Computed values

Within r2SCANh, CaZn2N2 (P-3m1) is found to have a magnetization M of 0.00 μB/atom. Fe2MoAl (Fm-3m) was studied in DFT (r2SCAN), where its magnetization M equals 0.00 μB/atom. Within r2SCANh, Sr4PbO6 (R-3c) is found to have a magnetization M of 0.00 μB/atom. Within r2SCAN+U+rVV10, NaCuNi2F7 (C2/c) (remark: the magnetic order is undecided) is found to have a magnetization M of 0.09 μB/atom. Cu2GeSe2S (Cmc21) was studied in DFT (r2SCAN), where its magnetization M equals 0.00 μB/atom. Within DFT (r2SCAN), Co4GaGe3 (R3) is found to have a magnetization M of 0.38 μB/atom. beta-molybdenum digermanide (I4/mmm) was studied in DFT (r2SCAN), where its magnetization M equals 0.00 μB/atom. Hf2(CN2)N2 (P-3m1) was studied in DFT (r2SCAN), where its magnetization M equals 0.00 μB/atom. Within DFT (r2SCAN), Rb3GaF6 (Fm-3m) is found to have a magnetization M of 0.00 μB/atom. Within DFT (r2SCAN), Y3GaTe2 (Immm) is found to have a magnetization M of 0.00 μB/atom. Within DFT (r2SCAN), Cs2B6H6 (Fm-3m) is found to have a magnetization M of 0.00 μB/atom. Within DFT (r2SCAN), Ni2SiP (Pmc21) is found to have a magnetization M of 0.00 μB/atom. AgAlSiO4 (P63) was studied in PBE0, where its magnetization M equals 0.00 μB/atom. MgAs2 (I4122) was studied in DFT (r2SCAN), where its magnetization M equals 0.00 μB/atom. Ca2NiTeO6 (P21/c) was studied in r2SCAN+U, where its magnetization M equals 0.00 μB/atom. PrRhIn (P-62m) was studied in DFT (r2SCAN) (remark: 4f moments left out), where its magnetization M equals 0.00 μB/atom. Within DFT (r2SCAN), FeCo (Fd-3m) is found to have a magnetization M of 2.34 μB/atom. As measured, Fe0.5Co0.5 (Pm-3m) has a saturation moment per atom of 2.42 μB (magnetization). δ-ATH was studied in r2SCAN+rVV10, where its magnetization M equals 0.00 μB/atom. Within DFT (r2SCAN), Ti3Ge2 (P4/mbm) (remark: the magnetic order is undecided) is found to have a magnetization M of 0.00 μB/atom. K2CoPt2S4 (C2/m) was studied in hybrid DFT (HSE06), where its magnetization M equals 0.00 μB/atom. Within DFT (r2SCAN), Na2Zn2O3 (P43212) is found to have a magnetization M of 0.00 μB/atom. germanium ditelluride (I-42d) was studied in rev-vdW-DF2, where its magnetization M equals 0.00 μB/atom. NaAlS2 (I-42d) was studied in r2SCAN+rVV10, where its magnetization M equals 0.00 μB/atom. SrIr4B4 (P42/n) was studied in DFT (r2SCAN), where its magnetization M equals 0.00 μB/atom.